{"formula": "SnCO₄(100) surface", "sg": "I4̄", "case": "4.8 Å film", "xc": "PBE", "average nearest-neighbor distance [Å]": 1.506, "film thickness (nucleus to nucleus) [Å]": 3.592, "shortest interatomic distance [Å]": 1.360}
{"formula": "KSbO₂(001) surface", "sg": "C2/c", "case": "6.9 Å film", "xc": "HSE06", "calculated smallest valence-to-conduction band gap at the same k-point [eV]": 2.961}
{"formula": "SnMg₄SiO₈", "sg": "P2/m", "case": "v_{Mg}⁰ (5-fold site), 28-atom cell, from the pure elements", "xc": "PET-OMat-S (machine-learned potential)", "formation energy [eV]": 7.15}
{"formula": "ordered Cd₀.₂Zn₀.₈Se", "sg": "Cm", "case": "v_{Se}⁰ (site 3 of 5), 30-atom cell, from the pure elements", "xc": "PET-OMat-S (machine-learned potential)", "formation energy [eV]": 3.56}
{"formula": "tetragonal LaC₂(110) surface", "sg": "I4/mmm", "case": "8.4 Å film", "xc": "PBE", "surface energy per unit area [J/m^2]": 0.53}
{"formula": "MgGeP₂", "sg": "Pna2₁", "case": "Si_{Ge}, 1 in 8", "xc": "PW91", "remark": "doubtful: it includes the strain energy of another functional's geometry", "substitution energy E_sub [eV]": -0.48}
{"formula": "ZnCdCl₂Br₂", "sg": "Cm", "xc": "PBE+rVV10L", "electron effective mass [m_0]": 0.30}
{"formula": "Ag₂Mg", "sg": "Immm", "case": "Cu_{Mg}, 1 in 9", "xc": "LDA", "lattice parameter a [Å]": 2.928, "cell length b [Å]": 3.881, "c-axis lattice parameter [Å]": 8.601, "mean dopant-site bond length (CN = 12) [Å]": 2.806, "atomic volume change ΔΩ/Ω_0 [%]": -1.681}
{"formula": "Cu(311) surface", "case": "8.5 Å film", "observed": "bulk Cu (Fm-3m): band gap = 0 eV (a metal, no gap)", "xc": "PBE", "calculated band gap [eV]": 0.00}
{"formula": "Al₅InN₆", "sg": "Cm", "case": "Sn_{Al} (site 5 of 5), 1 in 15", "xc": "r2SCAN", "lattice parameter a [Å]": 11.80, "cell length b [Å]": 3.191, "c-axis lattice parameter [Å]": 7.587, "mean dopant-site bond length (CN = 4) [Å]": 2.131, "atomic volume change ΔΩ/Ω_0 [%]": 2.935}
{"formula": "Y₇LaO₈H₈", "sg": "P4mm", "xc": "LDA", "remark": "doubtful: it includes the strain energy of another functional's geometry", "E_mix (ref. LaOH and YOH, both P4/nmm) [meV/atom]": 10.45}
{"formula": "hcp Ti", "xc": "PBEsol", "electronic density of states near the Fermi level (within about 0.4 eV) [states/eV per atom]": 1.209}
{"formula": "orthorhombic FeB₄(010) surface", "case": "5.3 Å film", "xc": "r2SCAN", "remark": "doubtful: it includes the strain energy of another functional's geometry", "surface energy per unit area [J/m^2]": 3.81}
{"formula": "Co(110) surface", "sg": "Fm3̄m", "case": "7.4 Å film", "observed": "Co (Fm-3m): mean surface energy = 2.282 J/m² (high temperature, near melting point)", "xc": "PET-OMat-S (machine-learned potential)", "surface energy per unit area [J/m^2]": 2.50}
{"formula": "LiF", "observed": "volume = 8.17 Å³/atom (diffraction)", "xc": "PBE", "mean atomic volume [Å³ per atom]": 8.6}
{"formula": "ordered Hf₀.₅Zr₀.₅O₂", "sg": "Pmmn", "xc": "GLLB-SC", "calculated smallest valence-to-conduction band gap at the same k-point [eV]": 7.401}
{"formula": "rutile GeO₂", "case": "v_{Ge}⁰, 24-atom cell", "xc": "PBEsol", "remark": "doubtful: the moment doesn't fit the electron count, so bands are partly filled on this k-mesh", "net μ_spin per cell [Bohr magnetons]": 3.658, "maximum local spin moment [Bohr magnetons]": 0.495}
{"formula": "Na2CuInP2", "sg": "P-4m2", "xc": "LDA", "calculated band gap [eV]": 0.00}
{"formula": "WNbSe₄", "sg": "P6̄m2", "xc": "PBE+D3(BJ)", "electronic density of states near the Fermi level (within about 0.4 eV) [states/eV per atom]": 0.398}
{"formula": "ordered Sn₀.₅Ge₀.₅Se", "sg": "P2₁/m", "case": "two-dimensional crystal, 2 layers", "xc": "HSE06@PBE", "electron affinity (EA) [eV]": 3.78}
{"formula": "Si₂CGe(100) surface", "sg": "Pmn2₁", "case": "6.8 Å film", "xc": "PBEsol", "electron affinity (EA) [eV]": 4.55}
{"formula": "O1-NiO2", "sg": "P-3m1", "case": "sheet, 4 layers", "xc": "LDA", "electron effective mass [m_0]": 0.82}
{"formula": "ordered Sc₀.₅In₀.₅N", "sg": "R3̄m", "xc": "LDA", "harmonic mean of the directional hole effective masses [m_0]": 0.407}
{"formula": "Sn₃Ge₅CSi₃", "sg": "P3m1", "xc": "LDA", "electronic density of states near the Fermi level (within about 0.4 eV) [states/eV per atom]": 0.083}
{"formula": "Hg3Zn2SeTe4", "sg": "Cm", "xc": "Stillinger-Weber (force field)", "lowest zone-center optical phonon frequency (negative if imaginary) [cm-1]": 35.78}
{"formula": "zinc-blende GaN", "sg": "F-43m", "case": "(110) surface, 6.4 Å film", "observed": "GaN (P63mc): ionisation energy = 7.5 eV (p-type; sum of electron affinity and band gap)", "xc": "LDA", "ionization potential (IP) [eV]": 5.98}
{"formula": "InAs", "case": "slab model of the (110) surface, about 9 Å thick, with Sb for the outermost As", "xc": "PBE+D4", "calculated band gap [eV]": 0.64}
{"formula": "TiS₃", "sg": "P2₁/m", "case": "two-dimensional crystal, 1 layer", "xc": "MACE-MPA-0+D3(BJ) (machine-learned potential)", "E_f [eV per atom]": -1.07}
{"formula": "Hf3ZrSe8", "sg": "C2/m", "case": "neutral Zr interstitial, 24-atom cell, from the pure elements", "xc": "PET-OMat-S+D3(BJ) (machine-learned potential)", "formation energy [eV]": -1.53}
{"formula": "Zn₃STe₂(010) surface", "sg": "Cm", "case": "18.9 Å film", "xc": "PBE", "electron affinity (EA) [eV]": 3.96}
{"formula": "ilmenite TiNiO₃(0001) surface", "sg": "R3̄", "case": "9.2 Å film", "xc": "PBE", "ionization potential (IP) [eV]": 5.32}
{"formula": "As₂O₃", "sg": "Fdd2", "case": "two-dimensional crystal, 1 layer", "xc": "r2SCAN+D3(BJ)", "average nearest-neighbor distance [Å]": 1.782, "thickness between the outermost atoms [Å]": 1.635, "lattice parameter a [Å]": 4.483, "cell length b [Å]": 8.493}